{"formula": "BeAgAuSiS4", "sg": "I-4, No. 82", "xc": "r²SCAN", "volume per atom [Å³/atom]": 18.9}
{"formula": "Ta3W2", "sg": "I4/mmm, No. 139", "case": "on the lattice of Ta3Nb2", "xc": "mBEEF", "average DOS within approximately ±0.2 eV of the Fermi level [states/eV per atom]": 0.886}
{"formula": "MAX-phase Ti2AlN", "case": "+2% uniaxial strain along [1-100], other dimensions held", "xc": "GGA-PBEsol", "remark": "without LO-TO splitting", "highest-frequency Γ mode without LO–TO splitting [cm^-1]": 612}
{"formula": "Ba4P2O", "sg": "Cmce", "case": "+1% biaxial strain in the (001) plane", "xc": "r2SCAN+SOC", "E(ε) − E(0) [meV/atom]": 1.171, "mean in-plane stress (negative in compression) [GPa]": 0.583}
{"formula": "Ba2CuO3", "sg": "Immm, No. 71", "xc": "r²SCAN", "cell length a [Å]": 3.801, "cell parameter along the b axis [Å]": 4.117, "c-axis length [Å]": 13.05, "density [g/cm^3]": 6.281, "average nearest-neighbour interatomic distance [Å]": 2.195, "minimum distance from O to its nearest neighbors [Å]": 1.914}
{"formula": "Sr4Au2AsP", "sg": "P2/m, No. 10", "xc": "r²SCAN", "calculated energy band gap [eV]": 0.45}
{"formula": "Al3BN2P2", "sg": "P-4m2, No. 115", "xc": "MACE-MPA-0 (machine-learned potential)", "lowest optical-branch frequency at the BZ center (negative for an imaginary mode) [cm^-1]": 156.6}
{"formula": "ZnCd3Sb4P4", "sg": "P1, No. 1", "xc": "r²SCAN", "mean interatomic distance between zinc and its 4 nearest neighbouring atoms [Å]": 2.627}
{"formula": "K2YBiSe3S", "sg": "Pm, No. 6", "xc": "GGA-PBEsol", "formation energy per atom [eV atom⁻¹]": -1.31}
{"formula": "Sc2Ni2Ge", "sg": "Immm, No. 71", "case": "+2% biaxial strain in the (010) plane", "xc": "PET-OMAD-S (machine-learned potential)", "remark": "without LO-TO splitting", "highest-frequency Γ mode without LO–TO splitting [cm^-1]": 270}
{"formula": "GdLaN2", "sg": "R-3m", "xc": "GGA-PBEsol", "density [g/cm^3]": 8.171, "average nearest-neighbour interatomic distance [Å]": 2.522, "mean interatomic distance between nitrogen and its 6 nearest neighbouring atoms [Å]": 2.545}
{"formula": "strontium gallate", "sg": "P21, No. 4", "xc": "HSE", "calculated energy band gap [eV]": 4.81, "measured": "SrGa2O4 (phase not stated): optical gap = 4.7 eV (optical absorption)"}
{"formula": "RuPt3", "sg": "P4/mmm, No. 123", "xc": "GGA-PBEsol", "phonon resistivity ρ_ph perpendicular to c at room temperature [uOhm cm]": 8.495, "phonon-limited electrical resistivity ρ_c at room temperature [uOhm cm]": 12.53, "electron-phonon coupling constant λ": 0.375, "electronic mean free path at room temperature [nm]": 6.460}
{"formula": "In2Al3P5", "sg": "R3m, No. 160", "xc": "GGA-PBEsol", "bulk elastic modulus [GPa]": 78}
{"formula": "Y2NO", "sg": "R-3m, No. 166", "xc": "MACE-MPA-0 (machine-learned potential)", "bulk elastic modulus [GPa]": 144}
{"formula": "MgPb3SeSTe2", "sg": "Pm, No. 6", "xc": "r²SCAN", "lowest optical-branch frequency at the BZ center (negative for an imaginary mode) [cm^-1]": 17.49}
{"formula": "Hf5ZrAuSn", "sg": "Pmm2", "xc": "GGA-PBEsol", "bulk elastic modulus [GPa]": 127}
{"formula": "BaTiMnAs2O", "sg": "Pmmm, No. 47", "xc": "HISS", "net magnetization [μB/atom]": 0.80}
{"formula": "wurtzite silicon carbide", "case": "-3% uniaxial strain along [0001]", "xc": "GGA-PBEsol", "volume per atom [Å³/atom]": 10.1, "measured": "unstrained SiC (P63mc): volume = 10.34 Å³/atom (diffraction)"}
{"formula": "LiAlSe2", "sg": "P-4m2", "xc": "r2SCAN+rVV10", "average electron effective mass [mₑ]": 0.22}
{"formula": "RuIn3", "sg": "P42/mnm", "case": "+2.4% uniaxial strain along [110], other dimensions held", "xc": "vdW-DF", "E(ε) − E(0) [meV/atom]": 5.409, "σ (uniaxial, tension positive) [GPa]": 2.849}
{"formula": "CaLu2SbN", "sg": "P4/mmm, No. 123", "case": "on the lattice of CaLa2SbN", "xc": "HSE", "calculated energy band gap [eV]": 0.00}
{"formula": "ZnGaAl", "sg": "F-43m, No. 216", "xc": "HISS", "remark": "without LO-TO splitting", "highest-frequency Γ mode without LO–TO splitting [cm^-1]": 229}
{"formula": "Fe3PdC", "sg": "Pm-3m, No. 221", "xc": "HSE12", "net magnetization [μB/atom]": 2.02}
{"formula": "InGaNAs", "sg": "R3m, No. 160", "case": "-1% biaxial strain in the (0001) plane", "xc": "MACE-MPA-0 (machine-learned potential)", "lowest optical-branch frequency at the BZ center (negative for an imaginary mode) [cm^-1]": 35.29}
{"formula": "BaSrAlGe", "sg": "Amm2, No. 38", "xc": "GGA-PBEsol", "remark": "doubtful", "electron-phonon resistivity at 300 K [uOhm cm]": 111.2}
{"formula": "TiTaMg2", "sg": "P4/mmm", "xc": "MACE-MPA-0 (machine-learned potential)", "formation energy per atom [eV atom⁻¹]": 0.27}
{"formula": "Pt3In", "sg": "P63/mmc, No. 194", "xc": "r2SCAN+SOC", "volume per atom [Å³/atom]": 16.2, "measured": "Pt3In (Pm-3m): volume = 15.86 Å³/atom (diffraction)"}
{"formula": "LiAu2Si", "sg": "Fm-3m, No. 225", "xc": "r²SCAN", "remark": "doubtful", "electronic mean free path at room temperature [nm]": 3.880}
{"formula": "LaIBr2", "sg": "Cmc21", "xc": "HSE06+D3(BJ)", "average electron effective mass [mₑ]": 1.08}
{"formula": "V2Ru", "sg": "P-3m1", "xc": "GGA-PBEsol", "formation energy per atom [eV atom⁻¹]": -0.31}
{"formula": "V3Cr", "sg": "P4/mmm, No. 123", "xc": "r²SCAN", "lowest optical-branch frequency at the BZ center (negative for an imaginary mode) [cm^-1]": 142.0}